DFT results

Mg2GeSe4 (space group Fd-3m), at 1.5 GPa | HSE06 | mean atomic volume: 22.3 Å³/atom
CdZn4O5 (space group R3m), +1% (0001) biaxial strain | HSE06 | mean atomic volume: 12.9 Å³/atom
Al5P2As2Bi (space group R3m) | optB88-vdW | mean atomic volume: 24.1 Å³/atom
Na2LiRhH6 (space group P-3m1), +0.8% (0001) biaxial strain | PBEsol | mean atomic volume: 11.7 Å³/atom
SrAuZnSi2 (space group F222) | vdW-DF | mean atomic volume: 20.9 Å³/atom
SnGe (space group P63mc), uniaxial [0001] strain of +1% | GFN1-xTB (tight binding) | mean atomic volume: 28.4 Å³/atom
AgZrZn2 (space group P4/mmm) | r2SCAN | mean atomic volume: 16.9 Å³/atom
LiGaSTe (space group Cc) | PET-OMAD-S+D3(BJ) (machine-learned potential) | mean atomic volume: 23.0 Å³/atom
Ta3CuZn2 (space group P4/mmm) | r2SCAN-L | mean atomic volume: 15.6 Å³/atom
In2NAs (space group P3m1) | GAM | mean atomic volume: 23.2 Å³/atom
Cd4S2SeTe (space group R3m), uniaxial [1-100] strain of +0.75% | PET-OMAD-S (machine-learned potential) | mean atomic volume: 27.8 Å³/atom
CaRuIrAs2 (space group I-4m2) | HISS | mean atomic volume: 18.5 Å³/atom
Rh2ZnSi2 (space group P4/mbm) | r2SCAN | mean atomic volume: 13.6 Å³/atom
In4Al3As2Sb5 (space group R3m), +3% uniaxial strain along [0001] | HISS | mean atomic volume: 30.6 Å³/atom
BaGeSi (space group P-6m2) | PET-OMat-S (machine-learned potential) | mean atomic volume: 27.3 Å³/atom
In4P3Te (space group Pm-3m) | SCAN | mean atomic volume: 22.9 Å³/atom
Ga4AsP2Sb (space group I-4) | PET-OMat-S (machine-learned potential) | mean atomic volume: 23.6 Å³/atom
PbWO4 (space group Cmcm) | PET-MAD-S 1.6 (machine-learned potential) | mean atomic volume: 13.9 Å³/atom [experiment: PbWO4 (I41/a): volume = 15.28 Å³/atom (diffraction)]
pyrite-type GeN2 (space group Pa-3), +0.5% biaxial strain in the (001) plane | r2SCAN+D3(BJ) | mean atomic volume: 8.5 Å³/atom
MgSiN2 (space group Cm) | PBEsol | mean atomic volume: 10.7 Å³/atom
TaAg2Cu3 (space group P4mm) | r2SCAN+D3(BJ)-ATM | mean atomic volume: 14.3 Å³/atom
Y3PtGa3Si2 (space group P-62m) | HSE06 | mean atomic volume: 19.2 Å³/atom
Nb2CoSi2 (space group Immm) | MS-PBEl | mean atomic volume: 14.0 Å³/atom
CaTi2N3 (space group Immm) | MACE-MPA-0 (machine-learned potential) | mean atomic volume: 12.0 Å³/atom
tetragonal YNbO4 (space group I41/a) | SevenNet-l3i5 (machine-learned potential) | mean atomic volume: 12.9 Å³/atom [experiment: YNbO4 (C2/c): volume = 12.22 Å³/atom (diffraction)]
Ga5AlN6 (space group C222) | r2SCAN | mean atomic volume: 11.2 Å³/atom
cubic Mg2Si, uniaxial [001] strain of -2.4% | PBEsol | mean atomic volume: 20.8 Å³/atom [experiment: unstrained Mg2Si (Fm-3m): volume = 21.22 Å³/atom (diffraction)]
YAgSeS (space group P3m1), -0.5% (0001) biaxial strain | CHGNet 0.3.0 (machine-learned potential) | mean atomic volume: 25.2 Å³/atom
Mg3NiO4 (space group Pm-3m), +1.5% uniaxial strain along [110] | r2SCAN | mean atomic volume: 9.3 Å³/atom
AlSc2In (space group Cmcm) | HSE06 | mean atomic volume: 20.8 Å³/atom
GaAl2BP4 (space group Amm2) | r2SCAN | mean atomic volume: 18.2 Å³/atom
ferroelectric NaNO2, at 2.5 GPa | PET-OMat-S (machine-learned potential) | mean atomic volume: 12.7 Å³/atom [experiment: NaNO2 (Imm2) at ambient pressure: volume = 13.00 Å³/atom (30 K, diffraction)]